Within hybrid DFT (HSE06), Zn2CdS3 (Cc, #9) is found to have a calculated E_g^dir of 2.87 eV and a calculated band gap with SOC of 2.85 eV.
Within PBE0, LiCa7Zr8(BO3)16 (P1) (remark: the magnetic order is undecided) is found to have a net magnetization of 0.0 Bohr magnetons per atom.
NiPd5 (P4/mmm) was studied in DFT (r2SCAN), where its heat of formation equals 0.0 eV atom⁻¹.
RhOsSc2 (Fm-3m, #225) was studied in r2SCAN+rVV10, where its volume equals 16 Å³ per atom.
orthorhombic NiMnSi was studied in DFT (r2SCAN), where its equilibrium crystal shape (ECS) elongation equals 1.007, its flatness of the crystal's equilibrium form equals 1.04, its proportion of the equilibrium particle surface occupied by the dominant facet type equals 34 %, its area-averaged γ of the equilibrium crystal shape (ECS) equals 1.90 J/m2, its E_f of a 5 nm nanoparticle equals -0.349 eV atom⁻¹ and its sphericity of the equilibrium crystal shape equals 0.95.
sulvanite-type Cu3TaSe4 (P-43m) was studied in the study of doping limits (r2SCAN, against HSE06's band edges), where its p-type doping limit relative to the valence band maximum equals -0.52 eV and its E_CBM − E_pin for n-type doping equals 0.71 eV.
LaNi2Ga3 (P6/mmm) was studied in DFT (r2SCAN), where its heat of formation equals -0.6 eV atom⁻¹.
Within DFT (r2SCAN), molybdenum(VI) nitride trichloride (P-1, #2) is found to have a volume of 26 Å³ per atom. Experiment gives MoNCl3 (P-1) a volume of 24.49 Å³/atom (diffraction).
a ReW4(115) slab (Fmmm, #69) was studied in DFT (r2SCAN), where its work function equals 4.9 eV.
GaBe2CuS4 (I-42m, #121) was studied in DFT (r2SCAN), where its electron effective mass for density of states calculations equals 0.58 m_e, its hole density-of-states effective mass equals 2.43 m_e, its minimum interband spacing to the next-higher band over near-edge electron states equals 0.11 eV, its minimum directional electron effective mass equals 0.60 m_e, its electron effective mass in the heaviest direction equals 0.65 m_e and its splitting between the spin-up and spin-down conduction band minima equals 0.00 eV.
Within DFT (r2SCAN), Y3Zn4Si4 (Immm) is found to have a theoretical density of 5.37 g/cm³, a signed distance to the hull of all other phases (positive above) of 101 meV per atom, an E_coh of 3.87 eV atom⁻¹ and a DOS at E_F of 0.45 per eV per atom.
Within r2SCAN+rVV10, thorium nitride bromide (P4/nmm, #129) is found to have a volume of 21 Å³ per atom.
RhAsSe (P213, #198) was studied in hybrid DFT (HSE06), where its calculated E_g^dir equals 1.95 eV and its calculated band gap with SOC equals 1.48 eV.
Within DFT (r2SCAN), CdZn2Te3 (Imm2) is found to have a shear modulus of elasticity of 21 GPa and a Young's modulus of elasticity of 54 GPa.
inverse Heusler GaCoFe2 was studied in DFT (r2SCAN), where its theoretical density equals 8.51 g/cm³, its signed distance to the hull of all other phases (positive above) equals 70 meV per atom, its E_coh equals 4.33 eV atom⁻¹ and its DOS at E_F equals 0.69 per eV per atom.
Within DFT (r2SCAN), Ba3NiIr2O9 (P63/mmc) is found to have a theoretical density of 8.16 g/cm³, a signed distance to the hull of all other phases (positive above) of 16 meV per atom, an E_coh of 5.25 eV atom⁻¹ and a DOS at E_F of 0.48 per eV per atom.
PtGe2 (Cmce) was studied in DFT (r2SCAN), where its heat of formation equals -0.2 eV atom⁻¹.
K2Al2Sb2O7 (P-3m1) was studied in DFT (r2SCAN), where its bulk modulus B equals 52 GPa.
a GaHo3O6(110) slab (Cmc21, #36) was studied in DFT (r2SCAN) (remark: 4f levels left out), where its EA (semi-local DFT) equals 1.38 eV and its ionisation potential from a semi-local functional equals 5.67 eV.
WIn3Bi12O28 (P1, #1) was studied in DFT (r2SCAN) (remark: the magnetic order is undecided), where its net magnetization equals 0.0 Bohr magnetons per atom.
Within DFT (r2SCAN), Sn4Zr5 (P63/mcm, #193) is found to have a bulk modulus B of 111 GPa.
Within DD-r2SCANH with spin-orbit coupling, AgMgF3 (Pnma) is found to have an excess of the smallest direct bandgap over the fundamental bandgap at the DD-r2SCANH level of 0.00 eV.
ZrMg15Si16O48 (Cmm2, #35) was studied in PBE0, where its heat of formation equals -2.7 eV atom⁻¹.
CaSrSi (Pnma, #62) was studied in hybrid DFT (HSE06), where its heat of formation equals -0.5 eV atom⁻¹.
ZrCuRbTe3 (Cmcm, #63) was studied in HSE06 with spin-orbit coupling, where its energy gap E_g from HSE06 with spin-orbit interaction equals 0.00 eV and its signed inversion gap at the HSE06 level (positive if normal, negative if inverted) equals -0.02 eV.
Within r2SCAN+rVV10, a MoCd8Hg3Te12(111) slab (P1, #1) is found to have a surface energy of 0.3 J/m2.
Al2SiTe (I-42d) was studied in QSGW with the vertex, where its quasiparticle band gap from QSGW including vertex corrections equals 1.82 eV and its E_g^dir (QSGW + vertex) equals 1.82 eV.
Within RPBE, the (0001) surface of ScMn6Sn6 (P6/mmm) is found to have a ΔE_CO* (RPBE) of -1.14 eV, a ΔE_COOH* (RPBE) of -0.11 eV and a DFT-RPBE adsorption energy of CO relative to that of COOH of -1.02 eV.
The (221) surface of Si2ON2 (Cmc21) was studied in DFT (r2SCAN) (remark: may be polar), where its surface energy equals 2.6 J/m2.
Ta2Bi4O11 (P-1, #2) was studied in G0W0 from r2SCAN (with r2SCAN's spin-orbit coupling added), where its lowest direct bandgap relative to the fundamental bandgap (one-shot GW with spin-orbit interaction) equals 0.00 eV.
cadmium germanium nitride (Pna21, #33) was studied in hybrid DFT (HSE06), where its calculated bandgap equals 2.3 eV.
Ba3SrSb2O9 (P-1) was studied in DFT (r2SCAN), where its net magnetization equals 0.0 Bohr magnetons per atom.